{"formula": "defect chalcopyrite ZnIn2Te4", "case": "at p = 1.5 GPa", "xc": "PET-OMat-S (machine-learned potential)", "remark": "without LO-TO splitting", "maximum zone-center phonon frequency (no LO-TO splitting) [cm⁻¹]": 178, "experimental value": "ZnIn2Te4 (I-4) at ambient pressure: highest zone-centre phonon 171 cm⁻¹ (far-infrared reflectivity)"}
{"formula": "antiperovskite Y3InC", "xc": "r2SCAN", "remark": "without LO-TO splitting", "maximum zone-center phonon frequency (no LO-TO splitting) [cm⁻¹]": 346}
{"formula": "Cd2SSe", "sg": "P-4m2", "xc": "PET-OMat-S (machine-learned potential)", "remark": "without LO-TO splitting", "maximum zone-center phonon frequency (no LO-TO splitting) [cm⁻¹]": 236}
{"formula": "TiSiC2", "sg": "P3m1", "case": "+1% uniaxial strain parallel to [0001]", "xc": "r2SCAN", "remark": "without LO-TO splitting", "maximum zone-center phonon frequency (no LO-TO splitting) [cm⁻¹]": 743}
{"formula": "rock salt CaSe", "xc": "r2SCAN", "remark": "without LO-TO splitting", "maximum zone-center phonon frequency (no LO-TO splitting) [cm⁻¹]": 180, "experimental value": "highest zone-centre phonon 168 cm⁻¹ (single crystal, infrared reflection)"}
{"formula": "In2GaNAs2", "sg": "Imm2", "xc": "LDA", "remark": "without LO-TO splitting", "maximum zone-center phonon frequency (no LO-TO splitting) [cm⁻¹]": 504}
{"formula": "TaSi", "sg": "Cmmm", "xc": "MACE-MPA-0 (machine-learned potential)", "remark": "without LO-TO splitting", "maximum zone-center phonon frequency (no LO-TO splitting) [cm⁻¹]": 320}
{"formula": "AuCd", "sg": "Pm-3m", "case": "lattice parameters set to AuZn values", "xc": "PBEsol", "remark": "without LO-TO splitting", "maximum zone-center phonon frequency (no LO-TO splitting) [cm⁻¹]": 198}
{"formula": "ZrSiS", "sg": "P4/nmm", "xc": "MACE-MPA-0 (machine-learned potential)", "remark": "without LO-TO splitting", "maximum zone-center phonon frequency (no LO-TO splitting) [cm⁻¹]": 330, "experimental value": "highest zone-centre phonon 347 cm⁻¹ (tetragonal PbFCl-type, single crystal, 300 K, Raman spectroscopy)"}
{"formula": "AuIn2Sn2", "sg": "I4/mmm", "xc": "optB88-vdW", "remark": "without LO-TO splitting", "maximum zone-center phonon frequency (no LO-TO splitting) [cm⁻¹]": 105}
{"formula": "PbGe", "sg": "F-43m", "xc": "PET-MAD-S 1.6 (machine-learned potential)", "remark": "without LO-TO splitting", "maximum zone-center phonon frequency (no LO-TO splitting) [cm⁻¹]": 188}
{"formula": "ordered Ge0.5Si0.5O2", "sg": "Cmmm", "case": "biaxial ε_∥ = +1.5%, (001) plane", "xc": "revPBE+D3(BJ)", "remark": "without LO-TO splitting", "maximum zone-center phonon frequency (no LO-TO splitting) [cm⁻¹]": 852}